Computed values

Task: estimate the HSE06+D3 result for a sheet of Cu2SnCl6 in R3 (1L).
Answer: calculated Eg (direct) 2.522 eV

Q: What does DD-r2SCANH give for a neutral O monovacancy (2-fold site) in NiBi2PtO6 in R3 (30-atom simulation cell)?
A: The calculated largest eigenvalue gap in the neighborhood of the Fermi level is 1.937 eV, the calculated highest occupied to lowest unoccupied eigenvalue gap is 1.937 eV, the total spin moment ms of the cell is 6 μ_B and the max. atomic spin moment ms is 1.694 μ_B.

Task: estimate the r2SCAN result for Au2Ag4In3Sn in Amm2.
Answer: atomic volume 20 Å3/atom

Measurements on Zn2PN3 (Cmc21) find an optical gap of 3.7 eV (at an unstated temperature, by diffuse reflectance spectroscopy, on a powder).
Task: estimate the HSE06 result for Sn replacing Zn in Zn2PN3 in Cmc21 (sublattice concentration 1/12).
Answer: calculated largest eigenvalue gap in the neighborhood of the Fermi level 2.254 eV and calculated highest occupied to lowest unoccupied eigenvalue gap 2.254 eV

Q: What does HSE06 give for Co3Sn7 in Im-3m?
A: The density of electronic states g(E) within roughly 0.4 eV on either side of the Fermi level is 0.301 states/eV per atom.

Q: What does HSE03 give for Co replacing Fe in Ba3NbFe2O9 in P-3m1 (sublattice concentration 1/4)?
A: The total spin moment ms of the cell is 17 μ_B and the max. atomic spin moment ms is 3.948 μ_B.

Q: What does r2SCAN+D3(BJ) give for a neutral S monovacancy (site 2 of 3) in Pt4S3Te5 in P3m1 (36-atom cell, μi = μi(pure element))?
A: The formation energy is 1.7 eV.

Task: estimate the r2SCAN result for a neutral Co monovacancy (site 4 of 4) in Ta2NbWCo8 in P3m1 (36-atom cell, μi = μi(pure element)).
Answer: formation energy 2.0 eV

Q: What does HSE06+D3(BJ) give for GeSbTe in Pnna?
A: The calculated band gap is 1.2 eV.

Task: estimate the HSE06 result for a neutral Pd-on-Ge antisite in Y2PdGe2 in P4/mbm (30-atom cell).
Answer: density of electronic states g(E) within roughly 0.4 eV on either side of the Fermi level 0.468 states/eV per atom

Task: estimate the PBEsol result for Ni3Au2CuSn6(11-20) surface in P-31m (film thickness 3.5 Å).
Answer: vacuum work function 4.5 eV

Task: estimate the HSE12 result for Pd3In in P63/mmc.
Answer: density of electronic states g(E) within roughly 0.2 eV on either side of the Fermi level 0.271 states/eV per atom

Task: estimate the HSE06 result for AmCl3(0001) surface in P63/m (film thickness 8.2 Å).
Answer: max. atomic spin moment ms 6.007 μ_B

Task: estimate the PBEsol+DMFT result for H substituting for N in CrN in I4/mmm (1 in 16).
Answer: largest lasting magnetic moment of any d shell in the paramagnetic regime 2.636 μ_B and highest instantaneous on-site magnetic moment of the d electrons 2.900 μ_B

Task: estimate the rSCAN result for Sc4SeS3 in Pm-3m.
Answer: density of electronic states g(E) within roughly 0.4 eV on either side of the Fermi level 0.571 states/eV per atom

Task: estimate the SevenNet-0 (machine-learned potential) result for Ag replacing Ir in Cr3Ir in Pm-3n (sublattice concentration 1/8).
Answer: ΔE_sub 2.0 eV

When NbS2 (P-6m2) is measured, a = 3.31 Å (film, 1 layer).
Task: estimate the r2SCAN+D3(BJ) result for NbS2 in P-6m2.
Answer: a 3.333 Å and unit-cell edge length c 24.06 Å

Q: What does r2SCAN give for MgScNO in P4/mmm?
A: The incompressibility is 188 GPa.

Task: estimate the HSE06 result for Ba2AuCu(010) surface in Amm2 (film thickness 11.3 Å) (remark: doubtful: it includes the strain energy of another functional's geometry).
Answer: surface energy σ 0.5 J/m^2

Q: What does PBEsol give for Na2LiCa6N3Te3 in C2/m (remark: doubtful: it relaxed to a cell whose proportions differ from the given one's by over 8%)?
A: The calculated band gap is 0.1 eV.

Task: estimate the WC result for BaLaPd2Sb2(11-20) surface in P-3m1 (film thickness 6.8 Å).
Answer: density of electronic states g(E) within roughly 0.2 eV on either side of the Fermi level 0.883 states/eV per atom

Q: What does r2SCAN give for Ge replacing Pd in L12 VPd3 (sublattice concentration 1/24)?
A: The a is 3.884 Å, the average nearest-neighbor distance at the 12-coordinate dopant site is 2.745 Å and the atomic volume change ΔΩ/Ω0 is 0.180 %.

Q: What does PBEsol+DMFT give for FeCo2Al3 in P4/mmm?
A: The calculated band gap is 0.0 eV.

Task: estimate the HSE06 result for a neutral H interstitial in Ca3Ag2Zn in Cmmm (24-atom cell, from the pure elements) (remark: doubtful: it includes the strain energy of another functional's geometry).
Answer: formation energy -0.3 eV